DFT results

Formula & Space group & System & Functional & Remark & Result & measured \\
\hline
Cd3HgSe2Te2 & P3m1 & - & PBEsol & - & atomic volume 31.2 Å^3/atom & - \\
NbTaCa4N6 & C2 & - & HISS & - & lowest optical phonon frequency at Γ (imaginary shown as negative) -107.8 1/cm & - \\
palladium diantimonide & Fm-3m & - & HSEsol & without LO-TO splitting & highest Γ-point phonon frequency 123 1/cm & - \\
Ga2ZnZr & P4/mmm & - & optB88-vdW & - & ΔHf -0.47 eV atom⁻¹ & - \\
LaScNi2Sn2 & P-3m1 & - & r²SCAN & - & lattice parameter along the a axis 4.444 Å; c 7.344 Å; theoretical density 7.120 g/cc; nearest-neighbor distance averaged over all atoms 2.753 Å; shortest Sn–neighbor distance in the first coordination shell 2.585 Å; longest Sn–X distance (X = first-shell neighbor) 3.334 Å & - \\
InAlSb2 & P-4m2 & - & LAK & - & excess enthalpy over a mechanical mixture of F-43m InSb and F-43m AlSb 13.86 meV atom⁻¹ & - \\
GaAlIn2Te3Se & Cm & - & PBEsol & - & atomic volume 28.6 Å^3/atom & - \\
Au5ScSi & P4/mmm & - & HSE06 & - & D(E) averaged from about 0.2 eV below to about 0.2 eV above EF 0.332 states/eV per atom & - \\
CdMg3Te4 & P-43m & - & r²SCAN & - & calculated band-gap energy 2.40 eV & CdMg3Te4 (alloy, F-43m): band gap 2.8 eV (film) \\
GaNbTiZr & Cmm2 & - & r²SCAN & - & atomic volume 18.1 Å^3/atom & - \\
TiTa2Si3C6 & P3m1 & - & r²SCAN & - & lowest optical phonon frequency at Γ (imaginary shown as negative) 51.43 1/cm & - \\
Ga2NSb & Pmc21 & - & HSE06 & - & atomic volume 18.7 Å^3/atom & - \\
Ga4Zn2YCa & Amm2 & constrained to the CaYAu2Ga4 lattice & r²SCAN & - & nearest-neighbor distance averaged over all atoms 2.717 Å; average distance from the Zn site to its first coordination shell 2.908 Å & - \\
Zn2HgCdS4 & Cm & - & PBEsol & - & calculated band-gap energy 0.91 eV & - \\
Al2B3N5 & I-4m2 & -1% biaxial strain in the (100) plane & HSE06 & - & c 19.85 Å; theoretical density 3.528 g/cc; nearest-neighbor distance averaged over all atoms 1.665 Å; shortest Al–neighbor distance in the first coordination shell 1.802 Å; longest Al–X distance (X = first-shell neighbor) 1.817 Å; (100) out-of-plane strain 0.338 % & - \\
PbHfSe3Te & P3m1 & +2.4% biaxial (0001) strain at constant perpendicular cell length & r2SCAN+D3(BJ) & - & nearest-neighbor distance averaged over all atoms 2.801 Å; shortest Se–neighbor distance in the first coordination shell 2.695 Å; longest Se–X distance (X = first-shell neighbor) 2.833 Å & - \\
PbTl2I4 & C2/m & - & evGW@r2SCAN & - & calculated band-gap energy 3.34 eV & - \\
Bi3AlIn2 & Cm & constrained to the In2AlSb3 lattice & LDA & - & D(E) averaged from about 0.2 eV below to about 0.2 eV above EF 0.395 states/eV per atom & - \\
Ti4PAsBiSb & P2/m & (001) biaxial strain, ε = -3% & HSE06 & - & atomic volume 18.3 Å^3/atom & - \\
titanium monofluoride & R-3m & pressure: 1.5 GPa & r2SCAN+D3(BJ) & - & calculated band-gap energy 0.00 eV & - \\
Ga2AgPSe2 & I-4m2 & - & PET-MAD-S 1.6 (machine-learned potential) & - & c44 24.27 GPa; polycrystalline Poisson's ratio ν (Hill average) 0.323; vL (polycrystal) 4.215 km s⁻¹; transverse sound velocity vt of the polycrystalline aggregate 2.155 km s⁻¹; elastic-constant Debye temperature TD 251.9 K & - \\
Rb2CaClI3 & Immm & - & r²SCAN & doubtful & directionally averaged hole effective mass (harmonic mean) 1.565 m_0 & - \\
Sn2OFI & Cmme & - & PBEsol & - & G_Hill 18.91 GPa; Young's modulus (Voigt–Reuss–Hill average) 49.12 GPa; Γ-point frequency of the computational cell's topmost phonon branch 398.6 1/cm; polycrystalline Poisson's ratio ν (Hill average) 0.299; vL (polycrystal) 3.264 km s⁻¹; transverse sound velocity vt of the polycrystalline aggregate 1.748 km s⁻¹ & - \\
Sr2Ba2AsSe2I & P2/m & - & MS2 & doubtful: it includes the strain energy of another functional's geometry & excess enthalpy over a mechanical mixture of P2/m Ba4AsSe2I and P2/m Sr4AsSe2I 23.27 meV atom⁻¹ & - \\